Simulation summary

At the r²SCAN level, sodium niobate (NaNbO3) (Pm-3m, No. 221) (at 2 GPa) (remark: doubtful) shows a hole effective mass (harmonic mean over directions) of 1.579 m₀.
According to RPA@PBEsol, Fe3Al5 (P4/mmm) (remark: doubtful: it includes the strain energy of another functional's geometry) has a ΔEf of -0.28 eV atom⁻¹.
At the GGA-PBEsol level, Fe6GaGe (P4/mmm) (-1.5% biaxial strain in the (001) plane) shows a strain perpendicular to the (001) plane of 1.908 %.
According to PET-OMAD-S+D3(BJ) (machine-learned potential), CdTe (R-3m) has a cell volume per atom of 29.0 Å³/atom. In experiments on CdTe (F-43m), the volume is 34.01 Å³/atom (diffraction).